Simulation summary

At the GFN1-xTB (tight binding) level, IrNi3Si4 (Pm, monoclinic) (remark: doubtful: it relaxed to a cell whose proportions differ from the given one's by over 8%) shows a softest optical mode frequency at q = 0 (negative if unstable) of 79.31 cm-1.
According to DFT (LDA), K3InCl6 (Fm-3m, cubic) (at 3 GPa) has a calculated minimum direct band gap of 4.001 eV.
According to MACE-MPA-0 (machine-learned potential), K6ZnS4 (P63mc, hexagonal) (+0.75% uniaxial strain along [11-20]) has a strain energy per atom of 0.166 meV/atom and an axial stress under uniaxial loading (tensile positive) of 0.240 GPa.
According to DFT (LDA), MoSnS4 (P2/m, monoclinic) has an electronic DOS in a window of about ±0.2 eV centered on the Fermi energy of 0.413 states/eV per atom.
At the rVV10 level, VPtTe4 (P2/m, monoclinic) shows a heat of formation of -0.25 eV atom⁻¹.
At the SevenNet-0 (machine-learned potential) level, ordered W0.5Mo0.5 (Cmme, orthorhombic) (+0.8% biaxial strain in the (001) plane) (remark: without LO-TO splitting) shows a top zone-centre optical mode of 156 cm-1.
According to DFT (LDA), RbF (F-43m, cubic) has a calculated energy band gap of 4.45 eV. In experiments on RbF (Fm-3m), the band gap is 10.4 eV.
According to PET-MAD-S 1.6+D3(BJ) (machine-learned potential), Cs4BiTaBr12 (P-3m1, trigonal) has an elastic constant C44 of 5.75 GPa.
According to r2SCAN+rVV10, WPtS4 (P2/m) (at 1.5 GPa) has a longest W bond length in the first coordination shell of 2.422 Å and a volume strain εV of -3.525 %.
According to DFT-PBEsol, GeSi2O6 (C2, monoclinic) has a shortest bond length from Ge to its first coordination sphere of 1.740 Å and a longest Ge bond length in the first coordination shell of 1.743 Å.
According to MACE-MPA-0 (machine-learned potential), Ca2NbSnO6 (I4/m) (remark: without LO-TO splitting) has a top zone-centre optical mode of 621 cm-1.
At the DFT-PBE level, Ba2InTaO6 (P4/mmm) (-1.5% biaxial strain in the (110) plane) shows a calculated minimum direct band gap of 1.846 eV.
At the DFT-PBE level, TaMoCo6 (P4/mmm, tetragonal) (+4.5% biaxial strain in the (001) plane) shows an electronic DOS in a window of about ±0.2 eV centered on the Fermi energy of 0.773 states/eV per atom, a spin polarisation in the vicinity of the Fermi level of -44.54 %, a strain energy per atom of 44.69 meV/atom and a ⟨σ∥⟩ (tension positive) of 12.80 GPa.
According to DFT-PBE, alpha-AlH3 has a mean atomic volume of 8.6 Å³/atom. Measurements on AlH3 (Pnnm) find a volume of 9.52 Å³/atom (293 K, diffraction).
According to DFT-PBEsol, ordered In0.5Ga0.5Sb (Pmmn, orthorhombic) (at 4 GPa) has a ρ of 7.424 g/cm^3, a mean nearest-neighbour distance of 2.829 Å, a shortest bond length from In to its first coordination sphere of 2.865 Å, a longest In bond length in the first coordination shell of 3.054 Å and a volume strain εV of -19.96 %.
At the PBE+D3(BJ) level, Be2PI (P3m1, trigonal) shows a heat of formation of -0.24 eV atom⁻¹.
At the PBE+D3(BJ) level, Sb2S3 (Pnma, orthorhombic) shows a softest optical mode frequency at q = 0 (negative if unstable) of 25.62 cm-1.
According to mBJ, Mg3CdZn2Te6 (Pm, monoclinic) has a mh* (harmonic average over directions) of 0.435 m_e.
According to HSE06@PBE, Li3TaNb2O9 (Cm, monoclinic) has a calculated minimum direct band gap of 4.964 eV.
According to DFT-PBE, HfZrSe4 (Pmmn) has a ρ of 6.735 g/cm^3, a mean nearest-neighbour distance of 2.685 Å, a unit-cell edge length a of 4.629 Å, a b-axis length of 4.630 Å, a c lattice constant of 13.47 Å and an average distance from the Se site to its 2 nearest neighbors of 2.686 Å.
At the MACE-MPA-0 (machine-learned potential) level, TiNbN2 (P4/mmm, tetragonal) shows a mean atomic volume of 10.3 Å³/atom.
According to DFT-r2SCAN, TiS (P4/nmm) has an electronic DOS in a window of about ±0.2 eV centered on the Fermi energy of 0.803 states/eV per atom and an average Fermi velocity of 2.995 10⁵ m/s.
According to DFT-PBEsol, TaNbN (P3m1, trigonal) (-0.5% uniaxial strain along [0001]) has a mean lateral strain ε_lat of 0.168 %.
According to PBE+D3(BJ), InAl5N3As3 (P3m1, trigonal) has a mean atomic volume of 16.3 Å³/atom.
At the HSE06@PBE level, CdS (P63/mmc, hexagonal) (+3% biaxial strain in the (11-20) plane) shows a calculated minimum direct band gap of 1.053 eV. Experiment gives unstrained CdS (wurtzite, P63mc) a band gap of 2.42 eV (at Γ).
According to PBE+D3, GaAl3N4 (P-43m) (+0.8% biaxial strain in the (001) plane) has an effective mass of electrons of 0.44 m_e.
At the rigid-ion Morse (force field) level, α-Al2O3 shows a mean atomic volume of 8.3 Å³/atom. Measurements on it find a volume of 8.47 Å³/atom (diffraction).
At the DFT-PBEsol level, Ti6AlSiC4 (P-6m2, hexagonal) (-0.75% biaxial strain in the (0001) plane) shows an electronic DOS in a window of about ±0.4 eV centered on the Fermi energy of 0.315 states/eV per atom, a strain energy per atom of 1.895 meV/atom and a ⟨σ∥⟩ (tension positive) of -3.180 GPa.
According to rev-vdW-DF2, PtPdSi (F-43m, cubic) (+3% uniaxial strain along [001], other dimensions held) has a calculated energy band gap of 0.00 eV.
According to DFT-PBEsol, TaSiCSn (P3m1, trigonal) has an electronic DOS in a window of about ±0.4 eV centered on the Fermi energy of 0.709 states/eV per atom.
According to SevenNet-l3i5 (machine-learned potential), ordered In0.5Al1.5O3 (Cm, monoclinic) has a mean atomic volume of 10.4 Å³/atom.
According to PBE+rVV10L, Ti3InN4 (Pm-3m, cubic) has a bulk modulus of 245 GPa.